Computed values

[SevenNet-0 (machine-learned potential)] Co2Al5 (P6_3/mmc), ε_biax = +0.8% in the (11-20) plane: V/N = 13.9 Å^3/atom [measured: unstrained Co2Al5 (P63/mmc): volume = 13.67 Å³/atom (diffraction)]
[DFT-PBEsol] MnAl12 (Im-3), ε_biax = +1.5% in the (001) plane: electronic density of states near the Fermi level (within about 0.4 eV) = 0.311 states/eV per atom, strain-induced change in total energy = 4.351 meV per atom, average in-plane stress (σxx + σyy)/2 (tensile > 0) = 2.820 GPa
[PBEsol+DMFT] manganese tetraboride (Immm): largest paramagnetic-state d-shell local moment at long times = 0.462 Bohr magnetons, maximum instantaneous local moment of a d shell = 1.798 Bohr magnetons, quasiparticle mass enhancement 1/Z = 2.006
[r2SCAN+rVV10] CrSi2-type tantalum digermanide: electronic density of states near the Fermi level (within about 0.2 eV) = 0.341 states/eV per atom
[DFT-r2SCAN] Ti2MnRh2CuGa2 (P-4m2): a = 4.212 Å, c lattice constant = 6.065 Å, ρ = 8.633 g/cm^3, ⟨dNN⟩ = 2.576 Å
[DFT-r2SCAN] TaFeAs (P-62m) (remark: doubtful: it relaxed to a cell whose proportions differ from the given one's by over 8%): V/N = 14.4 Å^3/atom
[DFT-HSE06] Y4Pb3Si5 (C2): V/N = 24.1 Å^3/atom
[DFT-r2SCAN] Ni2CuSe6 (C2/m) (remark: doubtful: it relaxed to a cell whose proportions differ from the given one's by over 8%): bulk elastic modulus = 48 GPa